Within GGA-PBEsol, rhombohedral GeSb2Se4 [R-3m, no. 166] (-1.5% biaxial strain in the (0001) plane) is found to have a volume per atom of 23.3 Å^3/atom.

tetragonal Al4P2AsSb [P-42m, no. 111] was studied in GFN1-xTB (tight binding), where its volume per atom equals 22.2 Å^3/atom.

trigonal Na3ClI2 [P-3m1, no. 164] (+1.5% biaxial strain in the (0001) plane) was studied in GGA-PBE, where its softest optical mode frequency at q = 0 (negative if unstable) equals 43.05 cm-1 and its mean electronic dielectric constant ε_∞ equals 3.085.

Within GGA-PBE, Mg3Al2N4 [C2/c] (+1% biaxial strain in the (100) plane) is found to have a longest Al–neighbour distance in the first coordination sphere of 1.947 Å and an out-of-plane strain normal to (100) of -1.138 %.

Within PBE+D3(BJ), wurtzite InN [P63mc] (at 3 GPa) is found to have a calculated band gap of 0.00 eV. Measurements on InN (P63mc) at ambient pressure find a band gap of 0.7 eV (approximate).

Within DFT-LDA, WZ aluminium arsenide is found to have a bulk modulus B of 75 GPa. In experiments on AlAs (zincblende, F-43m), the bulk modulus is 77 GPa.

tetragonal intermetallic TaWAl6 [P4/mmm, no. 123] was studied in DFT-LDA, where its volume per atom equals 15.0 Å^3/atom.

wurtzite cadmium monosulfide (+1.6% biaxial strain in the (0001) plane, other dimensions held) was studied in GGA-PBE, where its elastic strain energy equals 4.126 meV per atom and its mean in-plane stress (negative in compression) equals 1.842 GPa.

Within r²SCAN, CdMnO2 [C2/m] (+1.6% uniaxial strain along [100]) is found to have a calculated band gap of 0.00 eV.

tetragonal GeWO5 [I4mm, no. 107] was studied in GGA-PBEsol (remark: without LO-TO splitting), where its maximum zone-center phonon frequency (no LO-TO splitting) equals 1048 cm-1.

BaCaTi2O6 [Fm-3m] was studied in PET-OMat-S (machine-learned potential), where its volume per atom equals 12.5 Å^3/atom.

Within HSE06@PBE, BaSrZr2O6 [Amm2] (+3.6% biaxial strain in the (001) plane) is found to have a calculated direct gap E_g,dir of 5.006 eV.

Within DFT-LDA, trigonal ordered InSe0.75S0.25 [P3m1, no. 156] (remark: doubtful: it includes the strain energy of another functional's geometry) is found to have a formation energy from the elements of -0.52 eV per atom.

Within GGA-PBEsol, hexagonal Si3N4 (trisilicon tetranitride) [P63/m, no. 176] (at 15 GPa, started as P63) is found to have a volume per atom of 9.9 Å^3/atom. Experimentally, Si3N4 (P63/m) at ambient pressure has a volume of 10.39 Å³/atom (150 K, diffraction).

Within r²SCAN, half-Heusler SnAuLu (at 3 GPa) is found to have a softest optical mode frequency at q = 0 (negative if unstable) of 139.5 cm-1.

Within GFN1-xTB (tight binding), orthorhombic cobalt nickel silicide CoNi3Si8 [Pmmm, no. 47] (at 5 GPa) is found to have a volume per atom of 13.9 Å^3/atom.